Formula & Space group & Case & measured & Method & Remark & Calculated band gap [eV] \\
\hline
AgPt2Mo & #123 & (110) face, film 3.9 angstroms in thickness & - & HISS+SOC & - & 0.00 \\
Y2Ba2Ge2O & #139 & (100) face, film 4.6 angstroms in thickness & - & r2SCAN & doubtful: the gap is so narrow that the bands may be crossed or inverted & 0.03 \\
Al5Co4Ru & #123 & - & - & HSEsol & - & 0.00 \\
V2Ti & #194 & (10-10) face, film 4.3 angstroms in thickness & - & HSE06 & - & 0.00 \\
Ag3CaSr2 & #164 & - & - & HSE06 & - & 0.00 \\
GaIn2Sr4 & #166 & (10-11) face, film 9.5 angstroms in thickness & - & r²SCAN+D4 & - & 0.00 \\
In2IrCoFe2Ti2 & #115 & - & - & OFR2 & - & 0.00 \\
AlSrSiH & #156 & (11-20) face, film 4.2 angstroms in thickness & bulk AlSrSiH (P3m1): optical gap 0.63 eV (at an unstated temperature, by optical absorption) & GW (G0W0@r²SCAN) & - & 1.82 \\
Rh2CoZrTi2 & #107 & - & - & PBEsol & - & 0.00 \\
NiY2As2 & #194 & - & - & HSE03 & - & 0.00 \\
MgSrGe & #62 & (001) face, film 8.5 angstroms in thickness & - & r²SCAN+D3(BJ) & - & 0.19 \\
In2Au4Sb & #166 & (10-11) face, film 9.3 angstroms in thickness & - & PBEsol & - & 0.00 \\
Al5Co2Ti & #139 & - & - & rVV10 & - & 0.00 \\
WMoS2Te2 & P2/m & - & - & GW (G0W0@r²SCAN) & - & 0.67 \\
Co3Ni & R-3m & (11-20) surface, 3.7 Å film & - & HSE06 & - & 0.00 \\
Ni3C & #182 & (11-20) face, film 4.5 angstroms in thickness & - & HISS & - & 0.00 \\
In6MgCa2 & - & (10-10) film, ~11 Å thick, indexed on the ordered crystal's axes, outermost In replaced by Tl & - & LDA & - & 0.00 \\
Mg2SeTe & #160 & (11-20) face, film 6.6 angstroms in thickness & - & HSE06 & - & 3.22 \\
Ru2MoNb3 & - & (010) film, slab thickness ca. 13 Å, Miller indices {110} referred to the underlying cubic lattice & - & HSE06 & - & 0.00 \\
Zn2AgSc4Mg & #166 & - & - & HSEsol & - & 0.00 \\
TaPd6Al & P4/mmm & - & - & r2SCAN & - & 0.00 \\
Au3In2Bi2 & C2/m & (110) surface, 12.2 Å film & - & HSE06 & - & 0.00 \\
AuLaO & #129 & - & - & HSE06 & - & 0.40 \\
Pd3Au5 & Cmmm & - & - & OFR2 & - & 0.00 \\